| crystal | symmetry | case | lab value | theory | remark | result |
|---|---|---|---|---|---|---|
| Pt7HfCa2P3 | I-4m2 | Hf_Ca^0, supercell of 26 atoms | - | r²SCAN | - | density of states N(E) averaged over approximately EF ± 0.4 eV 0.358 states/eV per atom |
| ordered Mg0.5Zn0.5Zr2(110) surface | P4/mmm | film thickness 4.4 Å | - | GGA-PBEsol | - | surface energy γ 1.6 J/m^2 |
| HgZn5S4Se2 | P3m1 | As substituting for S (site 1 of 4), 1 in 16 | - | r2SCAN+rVV10 | doubtful: the moment doesn't fit the electron count, so bands are partly filled on this k-mesh | M_tot per cell 0.522 Bohr magnetons; largest single-site spin moment (m_max) 0.119 Bohr magnetons |
| epsilon-FeSi | - | - | band gap = 0.06 eV (cubic, approximate, below 100 K; gap closes at higher temperature) | PBEsol0 | - | computed largest eigenvalue gap in the neighborhood of the Fermi level 2.116 eV; computed energy gap between occupied and unoccupied states 2.116 eV |
| BiGaCdTe | Cm | - | - | HISS | - | computed bandgap energy 0.0 eV |
| Nb8N | P42/mnm | F_N, 1 in every 4 substituted | - | r2SCAN+SOC | - | density of states N(E) averaged over approximately EF ± 0.4 eV 0.831 states/eV per atom |
| CoNiCu4 | Cm | (010) surface, 3.7 Å film | - | HSE | - | density of states N(E) averaged over approximately EF ± 0.2 eV 0.201 states/eV per atom; largest single-site spin moment (m_max) 2.152 Bohr magnetons |
| Sn4AuPd6Cu | P-3m1 | Ag_Au, 1 in every 4 substituted | - | GGA-PBEsol | - | density of states N(E) averaged over approximately EF ± 0.4 eV 0.363 states/eV per atom |
| LuSF | R-3m | - | - | HSE | - | computed minimum direct band gap 4.352 eV |
| HfPt2S6 | R-3 | sheet, 2 layers | - | DFT-LDA | - | electron affinity 4.9 eV |
| CoRh(110) surface | I41/amd | film thickness 10.2 Å | - | HSE12s | - | density of states N(E) averaged over approximately EF ± 0.2 eV 0.338 states/eV per atom; degree of spin polarisation around EF -33.59 %; largest single-site spin moment (m_max) 2.586 Bohr magnetons |
| Cu2LaMg(10-10) surface | P63/mmc | film thickness 4.0 Å | - | GGA-PBEsol | - | workfunction 2.9 eV |
| IrTi3 | Immm | - | - | r²SCAN | - | density of states N(E) averaged over approximately EF ± 0.4 eV 0.949 states/eV per atom |
| MoRu3Al2 | Cmmm | - | - | rev-vdW-DF2 | doubtful: it includes the strain energy of another functional's geometry | E_form -0.5 eV per atom |
| MnK2Cl4Br2(101) surface | I4/mmm | film thickness 22.6 Å | - | vdW-DF-C09 | - | electron affinity 5.3 eV |
| BiGaZr6 | Pm-3 | Ge_Ga, 1 in every 4 substituted | - | GAM | doubtful: it includes the strain energy of another functional's geometry | substitution energy E_sub 0.0 eV |
| PbCr2Tl2O8 | R-3m | Co_Cr, 1 in every 4 substituted | - | GGA-PBEsol | - | computed largest eigenvalue gap in the neighborhood of the Fermi level 0.257 eV; computed energy gap between occupied and unoccupied states 0.000 eV |
| Ti3La4O12 | R-3 | - | volume = 12.33 Å³/atom (diffraction) | GGA-PBEsol | - | V/N 12 Å3/atom |
| Pt2Ta(110) surface | I4/mmm | film thickness 7.2 Å | - | HSE | doubtful: it includes the strain energy of another functional's geometry | surface energy γ 2.0 J/m^2 |
| Ba4SbI5(100) surface | C2/m | film thickness 10.1 Å | - | HSE | - | ionization potential 4.5 eV |
| CoTeBr | Pmmn | - | - | DFT-LDA | - | largest single-site spin moment (m_max) 0.000 Bohr magnetons |
| NiAu4Cu2 | I4/mmm | - | - | PET-OMat-S (machine-learned potential) | - | Hill-averaged shear modulus GH 36.84 GPa; Young's modulus (Voigt–Reuss–Hill average) 101.0 GPa; elastic constant C11 173.0 GPa; elastic constant C12 110.9 GPa; elastic constant C13 119.0 GPa; elastic constant C33 138.6 GPa |
| VCrP2O8F2 | P-1 | v_O^0 (site 1 of 4), supercell size: 28 atoms, reference: pure elements | - | r²SCAN | doubtful: it includes the strain energy of another functional's geometry | E_form 2.5 eV |
| In5AlN5As | P1 | - | - | r2SCAN+D3(BJ) | - | density of states N(E) averaged over approximately EF ± 0.4 eV 0.061 states/eV per atom |